Calculated properties

Task: estimate the rev-vdW-DF2 result for HfZrCl8 (P2) (+3% biaxial strain in the (001) plane) (remark: doubtful).
Answer: orientationally averaged effective hole mass (harmonic average) 2.194 m_0

Q: What does PBE+U give for Cu2CoNiO4 (C2/c)?
A: The atomic volume is 10.1 Å^3/atom.

Q: What does r2SCAN meta-GGA give for AlInB2N4 (Pm, monoclinic) (+3% biaxial strain in the (010) plane)?
A: The electron effective mass m* is 0.29 m_0.

Q: What does WC give for V2TaNbSi4 (Pmmm, orthorhombic) (at 4 GPa)?
A: The average DOS within approximately ±0.2 eV of the Fermi level is 0.586 states/eV per atom.

Q: What does MACE-MPA-0 (machine-learned potential) give for C15 Laves phase Pd2Ba (on the lattice of BaRh2)?
A: The longitudinal acoustic velocity (polycrystalline average) is 3.820 km/s, the vt (polycrystal) is 1.925 km/s and the Debye temperature derived from elastic moduli is 233.6 K.

Q: What does PET-OMAD-S (machine-learned potential) give for AlScO3 (C2/m, monoclinic) (-2.25% biaxial strain in the (001) plane)?
A: The atomic volume is 10.0 Å^3/atom.
When unstrained AlScO3 (Pnma) is measured, the volume is 9.30 Å³/atom (293 K, diffraction).

Q: What does PBE+D3(BJ) give for BeGeS3 (R3m, rhombohedral) (-2.4% biaxial strain in the (0001) plane)?
A: The lattice strain Δd/d0 of the (0001) planes is 0.873 %.

Q: What does rev-vdW-DF2 give for B2O3 (R-3c, rhombohedral)?
A: The atomic volume is 10.0 Å^3/atom.
Measurements on B2O3 (P3121) find a volume of 9.05 Å³/atom (diffraction).

Q: What does DFT (PBE) give for PbMgCdSn2S5 (Fmm2) (I4mm order with 40% unlike pairs)?
A: The atomic volume is 23.6 Å^3/atom.

Task: estimate the MEAM (force field) result for 3C-SiC (F-43m, cubic) (-0.5% uniaxial strain along [001]).
Answer: energy difference ΔE with respect to the unstrained lattice 0.256 meV per atom and uniaxial stress (tension positive) -1.580 GPa

Q: What does revPBE+D3(BJ) give for Al4SeS3 (P3m1, trigonal) (on the lattice of Ga4SeS3)?
A: The electron effective mass m* is 0.46 m_0.

Q: What does DFT (PBEsol) give for CaCo2Zn9 (P6/mmm) (-3.6% biaxial strain in the (0001) plane)?
A: The unit-cell edge length a is 8.034 angstrom, the lattice parameter c is 3.144 angstrom, the theoretical density is 7.053 g/cm3, the average nearest-neighbor distance ⟨dNN⟩ is 2.479 angstrom, the minimum first-shell coordination distance d_min of Zn is 2.319 angstrom and the d_max from Zn to its first coordination shell is 3.144 angstrom.

Q: What does revPBE give for Ga4In2P5As (Cm, monoclinic) (-2.4% uniaxial strain along [100])?
A: The calculated energy gap is 0.94 eV.

Q: What does r2SCAN meta-GGA give for MnFePt6 (P4/mmm) (+1.5% biaxial strain in the (100) plane) (remark: doubtful)?
A: The spin polarization near EF is 8.37 %.

Task: estimate the r2SCAN meta-GGA result for Fe3LiCs2F12 (C2/m, monoclinic).
Answer: calculated gap between occupied and unoccupied bands at the sampled k-points (may overestimate the band gap, reported as 0 below 0.1 eV) 1.80 eV

Task: estimate the DFT (PBE) result for Al6Ni4HfBa (P6/mmm, hexagonal) (+1.2% biaxial strain in the (0001) plane).
Answer: average DOS within approximately ±0.4 eV of the Fermi level 0.614 states/eV per atom